1. body-centered cubic tungsten: r²SCAN unit-cell parameter a 3.169 Å; vs lab value: a = 3.16 Å (bcc, 298 K)
2. w-AlN with 12.5% Ge and 4.17% compensating vacancies on the cation sublattice, 0 GPa, Al40Ge6N48 quasirandom supercell, single configuration: r²SCAN (remark: not checked against measurements) a lattice parameter 3.116 Å, lattice constant c 4.996 Å
3. Rh (metallic rhodium) [Fm-3m]: RPBE unit-cell parameter a 3.854 Å; vs lab value: a = 3.805 Å (fcc)
4. rock salt GaN with Mg on 4.17% of the cation sites and Hf on 4.17% of the cation sites, stress-free, one quasi-random Ga44Mg2Hf2N48 cell: r²SCAN (remark: not checked against measurements) a lattice parameter 4.243 Å
5. GaN:La (33.3 cat%), layered hexagonal structure with the layers fixed flat, in-plane lattice fixed to that of wurtzite (0001) at +2% biaxial strain, one Ga32La16N48 special quasirandom structure: LDA (remark: not checked against measurements) a lattice parameter 3.462 Å, lattice constant c 5.543 Å
6. zb-Al0.67Sc0.33N with 18.8% of the cations replaced by Zn and 6.25% of the N sites left vacant for charge compensation, 0 GPa, Al23Sc16Zn9N45 quasirandom supercell, single configuration: LDA (remark: not checked against measurements) a lattice parameter 4.556 Å
7. TiO2 in its anatase form, (001) film, -1% epitaxial strain, I41/amd phase, ideal anatase axes, a ≤ b: LDA (remark: not checked against measurements) unit cell parameter a 3.705 Å, b-axis lattice constant 3.705 Å, lattice parameter c 9.616 Å, cell volume per formula unit 33.00 Å3
8. wurtzite AlN with Be on 16.7% of the cation sites and Si on 16.7% of the cation sites, stress-free, one quasi-random Al32Be8Si8N48 cell: LDA (remark: not checked against measurements) a lattice parameter 3.021 Å, lattice constant c 4.840 Å
9. wurtzite GaN with Y on 41.7% of the cation sites, stress-free, one quasi-random Ga28Y20N48 cell: HSE06 (remark: not checked against measurements) a lattice parameter 3.464 Å, lattice constant c 5.329 Å
10. w-Zn0.67Mg0.33O with 8.33% Al and 4.17% compensating vacancies on the cation sublattice, 0 GPa, Zn26Mg16Al4O48 quasirandom supercell, single configuration: r²SCAN (remark: not checked against measurements) a lattice parameter 3.236 Å, lattice constant c 5.103 Å
11. Heusler Ni2TaAl: r²SCAN (remark: the lattice has imaginary phonons at 295 K in one or more functionals) unit-cell parameter a 5.936 Å; vs lab value: a = 5.96 Å
12. (001)-oriented rock-salt MgO/BeO superlattice, 1/1 stacking of cation planes, fully relaxed cell, P21 symmetry, pseudocubic setting a ≤ b: LDA (remark: not checked against measurements; the rock-salt cell is probably only metastable) unit cell parameter a 4.176 Å, b-axis lattice constant 4.181 Å, lattice parameter c 4.034 Å, cell volume per formula unit 17.60 Å3, maximum deviation of the cell angles from 90° 2.0 deg